{"compound": "L12 Fe3Ga", "system": "applied [001]–[110] shear of +4.5%", "method": "r2SCAN+rVV10", "total magnetic moment per atom [μB/atom]": 1.8}
{"compound": "FeMn2Ni4Pt2", "space_group": "Immm", "method": "PBEsol+SOC", "remark": "not the ground state", "total magnetic moment per atom [μB/atom]": 1.1}
{"compound": "BGd2", "space_group": "R-3m", "method": "HSE03", "total magnetic moment per atom [μB/atom]": 5.4}
{"compound": "CoNi3", "space_group": "R-3m", "system": "+0.8% isotropic strain within the (0001) plane", "experimental value": "unstrained CoNi3 (alloy, Fm-3m): saturation moment per atom 0.9625 μB (magnetic induction)", "method": "HSE06", "total magnetic moment per atom [μB/atom]": 1.1}
{"compound": "Fe3GaPb2", "space_group": "P6/mmm", "method": "LDA", "total magnetic moment per atom [μB/atom]": 0.0}
{"compound": "Co2NiPt", "space_group": "I4/mmm", "method": "HSE06", "total magnetic moment per atom [μB/atom]": 1.4}
{"compound": "C2CoN2S2", "space_group": "C2/m", "system": "under 1.5 GPa", "method": "r2SCAN+rVV10", "total magnetic moment per atom [μB/atom]": 0.4}
{"compound": "hexagonal close-packed nickel", "system": "applied [1-100]–[11-20] shear of +4.5%", "experimental value": "unstrained Ni (Fm-3m): saturation moment per atom 0.6 μB (bulk value)", "method": "LDA (VWN)", "total magnetic moment per atom [μB/atom]": 0.6}
{"compound": "Co2Rh3", "space_group": "I4/mmm", "method": "optB88-vdW", "total magnetic moment per atom [μB/atom]": 0.6}
{"compound": "Ba2FeO2F2", "space_group": "I4/mmm", "system": "on the lattice of Sr2FeO2F2", "method": "r2SCAN-L", "total magnetic moment per atom [μB/atom]": 0.5}
{"compound": "Mn2FeGa", "space_group": "F-43m", "system": "-2% biaxial strain in the (001) plane", "experimental value": "unstrained Mn2FeGa (tetragonal Heusler (D0_22-type), I4/mmm): saturation moment per atom 0.1775 μB (5 K, magnetometry)", "method": "HSE12", "total magnetic moment per atom [μB/atom]": 2.9}
{"compound": "Ir3Mn", "space_group": "P4/mmm", "system": "+2.25% isotropic strain within the (110) plane", "method": "LDA", "remark": "not the ground state", "total magnetic moment per atom [μB/atom]": 0.0}